First-principles data

crystal, space group, system, theory, remark, highest optical phonon frequency at Γ [cm⁻¹], experiment
Ni2CuInBi, P3m1, -, SevenNet-0 (machine-learned potential), without LO-TO splitting, 208, -
K2PdC2, P-3m1, +1.2% uniaxial strain along [0001], DFT-PBE, without LO-TO splitting, 1809, "unstrained K2PdC2 (P-3m1): highest zone-centre phonon 1850 cm⁻¹ (powder, Raman)"
ZnSnO3, R3m, "+2.4% biaxial strain in the (0001) plane, other dimensions held", rev-vdW-DF2, without LO-TO splitting, 526, -
ordered Sn0.125Ge0.125Si0.75, R3m, -, PET-OMAD-S (machine-learned potential), without LO-TO splitting, 474, -
MgZnNF, P-6m2, -1% biaxial strain in the (0001) plane, SevenNet-0 (machine-learned potential), without LO-TO splitting, 434, -
HgZnSeTe, R3m, -, Stillinger-Weber (force field), without LO-TO splitting, 306, -
La4O4SSe, P2/m, -, SevenNet-0 (machine-learned potential), without LO-TO splitting, 422, -
ordered HgS0.8Te0.2, I-4m2, -, DFT (LDA), without LO-TO splitting, 267, -
B2 TiRu, -, at 1.5 GPa, DFT (LDA), without LO-TO splitting, 236, -
Lu2ScNb, Pmm2, -, PET-OMat-S (machine-learned potential), without LO-TO splitting, 185, -
HfSeS, P-3m1, -1.5% biaxial strain in the (0001) plane, r²SCAN+rVV10, without LO-TO splitting, 333, -
PbCl2, -, sheet, DFT-PBE, without LO-TO splitting, 177, -
Pb3Hf2O7, I4/mmm, -, SevenNet-l3i5 (machine-learned potential), without LO-TO splitting, 665, -
Fe3CoMnNi, P4mm, -, MACE-MPA-0 (machine-learned potential), without LO-TO splitting, 247, -
spinel TiS2, -, at 8 GPa, GFN1-xTB (tight binding), without LO-TO splitting, 394, -
CsO, Immm, -, DFT-PBEsol, without LO-TO splitting, 837, "highest zone-centre phonon 742.5 cm⁻¹ (powder, Raman)"
In4GaSc3N8, P3m1, -, PET-OMAD-S (machine-learned potential), without LO-TO splitting, 642, -
WNb, Pm-3m, at 8 GPa, PET-MAD-S 1.6 (machine-learned potential), without LO-TO splitting, 203, -
ZrGeO4, I-4m2, at 6 GPa, AM05, without LO-TO splitting, 749, "ZrGeO4 (I41/a) at ambient pressure: highest zone-centre phonon 802 cm⁻¹ (powder, Raman spectroscopy)"
Cs2BiPO4, C2, -, PET-OMat-S+D3(BJ) (machine-learned potential), without LO-TO splitting, 771, -
C15 ZrZn2, Fd-3m, -, DFT-PBE, without LO-TO splitting, 266, -
tetragonal WO3, P4/nmm, "+1.6% biaxial strain in the (001) plane, other dimensions held", WC, without LO-TO splitting, 976, -
NiPdSi, F-43m, on the lattice of PtPdSi, DFT-PBEsol, without LO-TO splitting, 300, -
rock-salt InSb, Fm-3m, -, PET-MAD-S 1.6 (machine-learned potential), without LO-TO splitting, 98, "InSb (zinc blende, F-43m): highest zone-centre phonon 180 cm⁻¹ (Raman spectroscopy)"
CuPt-ordered In0.5Ga0.5Sb, R3m, +0.75% biaxial strain in the (0001) plane, DFT (r2SCAN), without LO-TO splitting, 205, -
GaAl2NAs2, P3m1, -, PET-MAD-S 1.6 (machine-learned potential), without LO-TO splitting, 588, -
BaGaGeH, P3m1, "+4.5% biaxial strain in the (11-20) plane, other dimensions held", DFT (r2SCAN), without LO-TO splitting, 1110, -
Te2MoO9, Cmmm, -, PET-OMat-S (machine-learned potential), without LO-TO splitting, 849, -
Fe3NiB4, Cm, -, MACE-MPA-0 (machine-learned potential), without LO-TO splitting, 685, -
ordered RuGe0.25Si0.75, R3, -, PET-OMat-S (machine-learned potential), without LO-TO splitting, 420, -
ThCu2Si2, I4/mmm, -, DFT-PBEsol, without LO-TO splitting, 417, -
CsCdI2Br, Pmmm, +2.4% uniaxial strain along [010], PET-MAD-S 1.6 (machine-learned potential), without LO-TO splitting, 124, -